ClGaTe (Pnnm) by r²SCAN+rVV10 => average volume per atom 28.7 Å^3/atom [experiment: volume 28.80 Å³/atom (diffraction)]
As6Tb5Th (C2/m) by r²SCAN+rVV10 (remark: 4f moments left out) => magnetic moment 0.00 μ_B/atom
Au3Pd (I4/mmm), compare: elements by RPBE => volume V from the Hammer–Hansen–Nørskov functional (RPBE) 17.74 Å^3/atom, formation energy computed using the RPBE functional -0.079 eV atom⁻¹ [experiment: Au3Pd (alloy, Fm-3m): formation enthalpy -32 kJ/mol (298 K, direct reaction calorimetry)]
Li8O6Ti (R-3) by r2SCAN => bulk modulus B 111 GPa
AcSr4 (R-3m) by r2SCAN => ρ 3.52 g/cm³, atomization energy per atom 2.12 eV atom⁻¹, N(EF) 0.95 per eV per atom
B2Na3O6Sc (P2_1/c) by r2SCAN => average volume per atom 11.0 Å^3/atom [experiment: volume 11.13 Å³/atom (153 K, diffraction)]
SSeSi (P2_1/c) by the RPA on formation and cohesion (on r²SCAN's orbitals) => ΔEf^RPA -0.64 eV atom⁻¹, RPA cohesive energy 3.83 eV atom⁻¹
MnB4 (Pnnm) by r2SCAN => site magnetic moment (max.) 0.74 μ_B, Js 0.00 T, magnitude of the spin polarization at the Fermi level 0.00 %, min(E_non-FM) − EFM -15 meV per magnetic atom
beta-BaZn2As2 (I4/mmm) by G0W0@HSE06 with spin-orbit coupling => signed inversion gap at the G0W0 level (negative when bands are inverted) 0.99 eV, classification margin from one-shot GW 0.99 eV
Y3Rh2Si3 (Cmcm) by r2SCAN => magnetic moment 0.00 μ_B/atom
Fe4Pt (I4/m) by r2SCAN => ΔHf -0.17 eV atom⁻¹
Mg4TeSe2S (P-4m2) by derived from r²SCAN and from the RPA on the volume (on r²SCAN's orbitals) => RPA contraction 1.1 %